[rev-vdW-DF2] AlO3Sb in No. 148: exfoliation energy normalised by in-plane area = 12.3 meV/Å^2
[DFT (r2SCAN)] copper palladium fluoride (CuPd2F6) in No. 14: mass density = 5.52 g/cm³, energy relative to competing phases = 20 meV per atom, cohesive energy = 3.46 eV atom⁻¹
[DFT (r2SCAN)] AlBaHSi in No. 156: enthalpy of formation = -0.55 eV atom⁻¹
[DFT (PBE)] lead lutetium tantalate in No. 146: mass density = 9.77 g/cm³, energy relative to competing phases = 12 meV per atom, cohesive energy = 6.05 eV atom⁻¹
[DFT (r2SCAN)] thulium hafnium nickel germanide (TmHf5NiGe2) in No. 38: volume = 19.6 Å3/atom
[DFT (r2SCAN)] AgC2N2Tl in No. 123: mass density = 4.82 g/cm³, energy relative to competing phases = 348 meV per atom, cohesive energy = 4.62 eV atom⁻¹
[hybrid DFT (HSE06)] P2S6Ti in No. 146: calculated direct band gap = 2.28 eV
[r²SCAN+U] Mn2OF2 in Pna21: magnetization M = 0.00 Bohr magnetons per atom
[DFT (r2SCAN)] Ba2Mg4Cd13 intermetallic in No. 160: mass density = 6.62 g/cm³, cohesive energy = 1.54 eV atom⁻¹, D(EF) = 0.38 per eV per atom
[DFT (r2SCAN)] cotunnite-type europous fluoride: enthalpy of formation = -4.08 eV atom⁻¹; vs experimental value: EuF2 (Fm-3m): formation enthalpy -1188 kJ/mol, or -4.105 eV/atom (298 K, Knudsen effusion with gas dissociation energy)
[r²SCAN+U fit to orders, Monte Carlo] Fe2O5P in No. 109, transition: Néel: Néel temperature TN from a fit to the energies of magnetic orderings = 283 K; vs experimental value: Fe2O5P (Pnma): Néel temperature 250 K
[DFT (PBE)] titanium(II) fluoride in No. 225: mass density = 4.08 g/cm³, energy relative to competing phases = 266 meV per atom, cohesive energy = 5.24 eV atom⁻¹; vs experimental value: TiF2 (phase not stated): density 3.79 g/cm³ (powder, 298 K)